Q: What does SevenNet-l3i5 (machine-learned potential) give for tetragonal CuSnZr2 (space group P4/mmm) (at the lattice parameters of Ti2CuSn) (remark: without LO-TO splitting)?
A: The highest optical phonon frequency at Γ is 257 cm-1.

Q: What does Stillinger-Weber (force field) give for Hg3S2Se (space group Pmn21) (remark: without LO-TO splitting)?
A: The highest optical phonon frequency at Γ is 345 cm-1.

Task: estimate the DFT (PBEsol) result for hexagonal AsC2SZr4 (space group P-6m2) (remark: without LO-TO splitting).
Answer: highest optical phonon frequency at Γ 554 cm-1

Task: estimate the DFT (PBEsol) result for tetragonal ordered MgS0.6Te0.4 (space group I-4m2) (remark: without LO-TO splitting).
Answer: highest optical phonon frequency at Γ 345 cm-1

Q: What does r2SCAN+D3(BJ)-ATM give for Ca4N2ClI (space group R-3m) (remark: without LO-TO splitting)?
A: The highest optical phonon frequency at Γ is 499 cm-1.

Experimentally, NOTa (P21/c) has a highest zone-centre phonon of 835 cm⁻¹ (powder, Raman at ambient conditions).
Q: What does r2SCAN meta-GGA give for γ-NOTa (remark: without LO-TO splitting)?
A: The highest optical phonon frequency at Γ is 966 cm-1.

Task: estimate the PET-MAD-S 1.6 (machine-learned potential) result for YAu2Si2 (space group I4/mmm) (+6.75% shear strain between [110] and [001]) (remark: without LO-TO splitting).
Answer: highest optical phonon frequency at Γ 497 cm-1

Q: What does DFT (PBEsol) give for orthorhombic ordered Cd0.5Mg0.5S0.5Te0.5 (space group Pmm2) (remark: without LO-TO splitting)?
A: The highest optical phonon frequency at Γ is 320 cm-1.

Q: What does r2SCAN meta-GGA give for rhombohedral GeIrPd3Si3 (space group R3) (remark: without LO-TO splitting)?
A: The highest optical phonon frequency at Γ is 277 cm-1.

Task: estimate the DFT (PBEsol) result for trigonal Ag2GaO4Tl (space group P-3m1) (remark: without LO-TO splitting).
Answer: highest optical phonon frequency at Γ 634 cm-1

Task: estimate the SevenNet-l3i5 (machine-learned potential) result for Ni3Ag3Sn2 (space group P-6m2) (remark: without LO-TO splitting).
Answer: highest optical phonon frequency at Γ 199 cm-1

Q: What does HSE06 hybrid DFT give for tetragonal Ba5OSb2Te (space group P4/mmm) (remark: without LO-TO splitting)?
A: The highest optical phonon frequency at Γ is 221 cm-1.

Task: estimate the rVV10 result for Hf2TiSe3Te3 (space group P3m1) (at 2 GPa) (remark: without LO-TO splitting).
Answer: highest optical phonon frequency at Γ 259 cm-1

Task: estimate the PET-OMat-S (machine-learned potential) result for trigonal Tl2S (thallous sulfide) (space group P-3m1) (at the lattice parameters of Tl2Se) (remark: without LO-TO splitting).
Answer: highest optical phonon frequency at Γ 164 cm-1

Q: What does HSE06 hybrid DFT give for chalcopyrite zinc tin arsenide (space group I-42d) (remark: without LO-TO splitting)?
A: The highest optical phonon frequency at Γ is 236 cm-1.

Measurements on CaNb2O6 (Pbcn) find a highest zone-centre phonon of 904 cm⁻¹ (powder, FT-Raman at room temperature).
Task: estimate the vdW-DF result for monoclinic CaNb2O6 (calcium metaniobate) (space group C2/m) (remark: without LO-TO splitting).
Answer: highest optical phonon frequency at Γ 825 cm-1

Task: estimate the PET-OMat-S (machine-learned potential) result for Ba2NiLi (space group R3m) (remark: without LO-TO splitting).
Answer: highest optical phonon frequency at Γ 316 cm-1

Measurements on AgGaO2 (R-3m) find a highest zone-centre phonon of 674 cm⁻¹ (3-layer polytype, powder, Raman).
Task: estimate the HSE06 hybrid DFT result for α-AgGaO2 (space group R-3m) (remark: without LO-TO splitting).
Answer: highest optical phonon frequency at Γ 675 cm-1

Task: estimate the HSE06 hybrid DFT result for tetragonal Co2GaY3 (space group P4/mmm) (under biaxial strain of -2.25% in the (001) plane, other dimensions fixed) (remark: without LO-TO splitting).
Answer: highest optical phonon frequency at Γ 194 cm-1

Q: What does DFT (PBEsol) give for rhombohedral GeLu2MgO6 (space group R3) (under biaxial strain of +2.4% in the (0001) plane, other dimensions fixed) (remark: without LO-TO splitting)?
A: The highest optical phonon frequency at Γ is 612 cm-1.

Q: What does PET-OMat-S (machine-learned potential) give for HfRuRhGa (space group F-43m) (remark: without LO-TO splitting)?
A: The highest optical phonon frequency at Γ is 202 cm-1.

Task: estimate the DFT (PBEsol) result for Hg5S2Se2Te (space group Imm2) (remark: without LO-TO splitting).
Answer: highest optical phonon frequency at Γ 234 cm-1

As measured, YNbO4 (M fergusonite (monoclinic), C2/c) has a highest zone-centre phonon of 815 cm⁻¹ (powder, Raman-active modes only, Raman spectroscopy).
Task: estimate the PET-MAD-S 1.6+D3(BJ) (machine-learned potential) result for tetragonal YNbO4 (yttrium niobate) (space group I41/amd) (remark: without LO-TO splitting).
Answer: highest optical phonon frequency at Γ 898 cm-1

Task: estimate the rigid-ion Morse (force field) result for triclinic CaGe2O5 (under biaxial strain of +2% in the (100) plane, other dimensions fixed) (remark: without LO-TO splitting).
Answer: highest optical phonon frequency at Γ 912 cm-1

Q: What does r2SCAN meta-GGA give for Zr2CuAs4 (space group P-4m2) (remark: without LO-TO splitting)?
A: The highest optical phonon frequency at Γ is 229 cm-1.

Task: estimate the DFT (PBEsol) result for ScZr2MgN (space group P4/mmm) (remark: without LO-TO splitting).
Answer: highest optical phonon frequency at Γ 530 cm-1

Task: estimate the r2SCAN+D3(BJ) result for cubic SnF4 (tin tetrafluoride) (space group I-43m) (remark: without LO-TO splitting).
Answer: highest optical phonon frequency at Γ 603 cm-1

Q: What does HSE06 hybrid DFT give for Cu3Sc3SiSe8 (space group P-4) (-1.2% biaxial strain in the (001) plane) (remark: without LO-TO splitting)?
A: The highest optical phonon frequency at Γ is 421 cm-1.

Q: What does EAM (force field) give for γ′-trinickel aluminide (space group Pm-3m) ((110) biaxial strain, ε = +1.2%) (remark: without LO-TO splitting)?
A: The highest optical phonon frequency at Γ is 373 cm-1.

Q: What does r2SCAN meta-GGA give for triclinic ordered In0.5Al0.25Ga0.25Se (space group P1) (remark: without LO-TO splitting)?
A: The highest optical phonon frequency at Γ is 382 cm-1.

Q: What does r2SCAN meta-GGA give for cubic CuPbRh2 (space group Fm-3m) (remark: without LO-TO splitting)?
A: The highest optical phonon frequency at Γ is 183 cm-1.

Task: estimate the DFT (PBEsol) result for CaMgGe (space group Pnma) (remark: without LO-TO splitting).
Answer: highest optical phonon frequency at Γ 268 cm-1